Computed values

compound, symmetry, case, functional, remark, result, experimental value
ZrB12, Fm-3m, -, PBEsol+D3(BJ)-ATM, -, lowest optical phonon at the zone centre (negative if imaginary) 182.4 cm⁻¹, -
Ti₄VGa₃, I4/mmm, -, r²SCAN, -, bulk modulus 136 GPa, -
cadmium hafnate, R3̄, -, GGA-PBEsol, doubtful, hole mass (harmonic mean over directions) 1.913 m_e, -
Co3Mo2Al, P4/mmm, on the lattice of Ti3Mo2Al, HSE, -, net magnetic moment 1.02 μB per atom, -
V₁₁Mo, Immm, +0.75% [010] uniaxial strain, GGA-PBEsol, -, volume 13.2 Å³ per atom, -
HfIrIn5, P4/mmm, -, PET-MAD-S 1.6 (machine-learned potential), -, formation energy -0.24 eV per atom, -
corundum-type indium(III) sulfide, -, +0.75% [0001] uniaxial strain, r²SCAN, -, volume 22.4 Å³ per atom, unstrained In2S3 (R-3c): volume = 21.83 Å³/atom (diffraction)
2H-tungsten diselenide, P6₃/mmc, -, DD-RSH-CAM, -, median energy of the optical transitions 4.818 eV, -
Cu2CrSe4, I-42m, -, rev-vdW-DF2, -, volume 21.8 Å³ per atom, -
Pd₅Li, Cmmm, -, r²SCAN, -, density of states within about 0.2 eV of the Fermi level 1.082 states/eV per atom, -
TiCoIrAl, P4222, -, PET-OMat-S (machine-learned potential), -, volume 13.7 Å³ per atom, -
ruthenium(VIII) oxide, C2/c, -, SCAN, -, mean electron effective mass 2.49 electron masses, -
C7H8Cl2O4, C2, at 4 GPa, r2SCAN+D3(BJ), -, volume 9.2 Å³ per atom, "C7H8Cl2O4 (C2) at ambient pressure: volume = 11.42 Å³/atom (100 K, diffraction)"
CuAgB₂Se₄, I4̄, +1.5% biaxial (001) strain at constant perpendicular cell length, WC, -, calculated smallest direct gap 1.470 eV, -
Au2CuIn2, C2/m, -, MN15-L, -, density of states within about 0.2 eV of the Fermi level 0.281 states/eV per atom, -
body-centered tetragonal niobium dioxide, I4₁/a, -, mBEEF, -, calculated band gap 0.86 eV, band gap = 0.88 eV
C6H16B2Cl4N2, P-1, +4.5% biaxial strain in the (001) plane, HSE06+D3, -, calculated band gap 7.37 eV, -
Cs₄HClBr₂, P2/m, -, GGA-PBEsol, -, elastic Debye temperature 123.3 K, -
InAl3BN5, Cm, -, GGA-PBEsol, -, mean electron effective mass 0.32 electron masses, -
magnesium gallate, Pnma, -, M05, -, calculated smallest direct gap 5.838 eV, -
YSc2GaN4, Pmmm, -, PET-OMat-S (machine-learned potential), -, formation energy -1.37 eV per atom, -
RuNiCu, Imm2, "+2.4% strain along [010], no Poisson relaxation", optB88-vdW, -, "density of states within about 0.2 eV of the Fermi level 1.649 states/eV per atom; mean Fermi velocity 1.943 10⁵ m/s; energy relative to the unstrained cell 5.866 meV/atom; uniaxial stress, positive in tension 5.442 GPa", -
Cr₂SnC, R3m, -, LDA, -, net magnetic moment 0.44 μB per atom, -
germanium diselenide, P3̄m1, -, r2SCAN+rVV10, -, formation energy -0.17 eV per atom, GeSe2 (phase not stated): formation enthalpy = -90 kJ/mol (298 K)
schreibersite (Fe₂NiP), -, -, GGA-PBE, -, net magnetic moment 0.94 μB per atom, -
Ti4SnSiC2, P-6m2, -0.5% uniaxial strain along [11-20], HSE, -, calculated band gap 0.00 eV, -
CrS, P63/mmc, -, LDA, not the ground state; doubtful: it relaxed to a cell whose proportions differ from the given one's by over 8%, volume 11.9 Å³ per atom, volume = 14.81 Å³/atom (diffraction)
LuSeCl, Pmmn, -, rev-vdW-DF2, doubtful, hole mass (harmonic mean over directions) 0.591 m_e, -
Ge4Se3Te, Pm, -0.8% uniaxial strain along [010], r2SCAN+rVV10, -, lattice constant a 4.625 Å; lattice constant b 3.858 Å; lattice constant c 11.15 Å; density 5.468 g/cm³; mean distance to the nearest neighbour 2.573 Å; shortest distance from Se to its first shell of neighbours 2.541 Å, -
Ir₄SiGe, Pmn2₁, shear strain of +3.6% between the [100] and [001] directions, r2SCAN+SOC, -, density of states within about 0.4 eV of the Fermi level 0.491 states/eV per atom, -
ScGaAl₂N₄, Pm, "Pm configuration, 62% heteroatomic pairs", r²SCAN, -, energy relative to the Pm order with 46% unlike pairs -16.47 meV/atom, -
Zr₃TaPt₄Pd₈, I4/mmm, -, LDA, -, density of states within about 0.4 eV of the Fermi level 0.807 states/eV per atom, -